Simulation summary

Calculations on a sheet of BN [Fmm2] (2-layer slab) with rSCAN yield an electron affinity χ of 1.41 eV. Measurements on BN (cubic, F-43m) find an electron affinity of -0.3 eV. With PBE, we obtain for a sheet of Sn2GeSe6 an electron affinity χ of 5.39 eV. Calculations on a sheet of SnZrS4 [P2/m] (2-layer slab) with PBE+D3(BJ) yield an electron affinity χ of 6.33 eV. Calculations on a (010)-oriented surface of ZrS2 [P21/c] (d_slab = 6.3 Å) with vdW-DF-cx yield an electron affinity χ of 3.35 eV. With LDA, we obtain for a sheet of Ga4Al2Se3S3 an electron affinity χ of 3.88 eV. Calculations on the (10-10) surface of CdS [P63/mmc] (9.9 Å film) with HSE06@PBE yield an electron affinity χ of 4.82 eV. As measured, CdS (P63mc) has an electron affinity of 4.8 eV (single crystal, photoemission). With r2SCAN+D3(BJ), we obtain for a sheet of alpha-SnO [P4/nmm] (4-layer slab) an electron affinity χ of 3.93 eV. Measurements on SnO (P4/nmm) find an electron affinity of 3.8 eV (printed film about 4 nm thick, UPS). With LDA, we obtain for a (110)-oriented surface of cristobalite-like GeSe2 [I-42d] (d_slab = 8.1 Å) an electron affinity χ of 4.79 eV. With r²SCAN, we obtain for a (110)-oriented surface of zinc-blende SiGe (4.0-Å-thick slab passivated with hydrogen) an electron affinity χ of 2.70 eV. Calculations on the (0001) surface of beta-Si3N4 [P63/m] (7.3 Å film) with PBE0@PBE yield an electron affinity χ of 3.04 eV. When Si3N4 (amorphous) is measured, the electron affinity is 2.1 eV. Calculations on a (100)-oriented surface of SbGa2P2As [Imm2] (d_slab = 5.9 Å) with PBE yield an electron affinity χ of 4.80 eV. With HSE06, we obtain for a sheet of GaAl3N4 an electron affinity χ of 2.13 eV. With HSE06@PBE, we obtain for a sheet of MoWTe4 [Pmma] (1 monolayer) an electron affinity χ of 3.26 eV. With PBE, we obtain for the (11-20) surface of Cd2SeTe [P3m1] (6.8 Å film) an electron affinity χ of 3.95 eV. Calculations on the (11-20) surface of CuPt-ordered Ga2PAs [R3m] (3.9 Å film) with PBE+D3(BJ) yield an electron affinity χ of 3.68 eV. Calculations on a (11-20)-oriented surface of LiNa3S4 [P-6m2] (d_slab = 10.8 Å) with LDA yield an electron affinity χ of 3.22 eV. Calculations on a sheet of PbBr2 with r²SCAN yield an electron affinity χ of 4.19 eV. Calculations on a sheet of ZrSSe [R3m] (3-layer slab) with PBE+D3(BJ) (remark: doubtful) yield an electron affinity χ of 6.07 eV. With WC, we obtain for a sheet of GaInS2 (remark: doubtful) an electron affinity χ of 4.83 eV. Calculations on a (11-20)-oriented surface of Ge3Si [R3m] (6.0-Å-thick slab passivated with hydrogen) with HSE06@PBE yield an electron affinity χ of 2.86 eV. Calculations on a sheet of Sb2SeTe2 [R-3m] (2 layers) with HSEsol yield an electron affinity χ of 4.78 eV. With LDA, we obtain for a sheet of SnGeSb4Te8 [C2/m] (2 layers) an electron affinity χ of 4.48 eV. With PBE, we obtain for the (010) surface of YInScAlN4 [Cm] (8.8 Å film) an electron affinity χ of 2.83 eV. Calculations on a (11-20)-oriented surface of Ga2AsSb [R3m] (d_slab = 10.4 Å) with PBEsol yield an electron affinity χ of 4.14 eV.